{"compound": "VTiSeTe3", "space_group": "No. 156", "method": "DFT (LDA)", "density of electronic states g(E) within roughly 0.2 eV on either side of the Fermi level [states/eV per atom]": 0.772, "near-EF spin polarization [%]": -18.83, "maximum local spin moment [Bohr magnetons]": 0.546}
{"compound": "Heusler GaNi2Hf", "method": "DFT (LDA)", "density of electronic states g(E) within roughly 0.2 eV on either side of the Fermi level [states/eV per atom]": 0.687, "average vF [10⁵ m/s]": 3.667}
{"compound": "FePt2Ni", "space_group": "P4/mmm", "system": "-1.5% uniaxial strain along [001]", "method": "rev-vdW-DF2", "density of electronic states g(E) within roughly 0.2 eV on either side of the Fermi level [states/eV per atom]": 0.948, "average vF [10⁵ m/s]": 3.057, "near-EF spin polarization [%]": -56.76, "maximum local spin moment [Bohr magnetons]": 3.087, "energy difference ΔE with respect to the unstrained lattice [meV per atom]": 1.648, "applied uniaxial stress (σ > 0 for tension) [GPa]": -2.508}
{"compound": "SnMn3", "space_group": "No. 225", "method": "DFT (LDA)", "remark": "not the ground state", "density of electronic states g(E) within roughly 0.2 eV on either side of the Fermi level [states/eV per atom]": 1.372, "average vF [10⁵ m/s]": 1.769, "near-EF spin polarization [%]": 2.61, "maximum local spin moment [Bohr magnetons]": 2.839, "lab value": "SnMn3 (P63/mmc): ordered moment = 2.54 μB (single crystal, for Mn, single-crystal neutron diffraction at 300 K)"}
{"compound": "fct iron platinum", "system": "+2% uniaxial strain along [100]", "method": "r²SCAN+SOC", "density of electronic states g(E) within roughly 0.2 eV on either side of the Fermi level [states/eV per atom]": 0.648, "maximum local spin moment [Bohr magnetons]": 3.265, "largest absolute orbital contribution to an atom's magnetic moment [Bohr magnetons]": 0.061, "lab value": "FePt (P4/mmm): ordered moment = 2.8 μB (for Fe, by neutron diffraction, on a bulk sample)"}
{"compound": "Cu2Pt2Ba", "space_group": "No. 139", "method": "DFT-HSE06", "density of electronic states g(E) within roughly 0.2 eV on either side of the Fermi level [states/eV per atom]": 0.249}
{"compound": "ordered Hf0.5Zr0.5Rh2", "space_group": "No. 216", "method": "DFT-r2SCAN", "density of electronic states g(E) within roughly 0.2 eV on either side of the Fermi level [states/eV per atom]": 0.985}
{"compound": "SnRhIrTi", "space_group": "No. 119", "method": "r²SCAN+rVV10", "remark": "doubtful: the average over energy may be far from the value at the Fermi level itself, and can even change the other way", "density of electronic states g(E) within roughly 0.2 eV on either side of the Fermi level [states/eV per atom]": 0.311, "average vF [10⁵ m/s]": 2.723}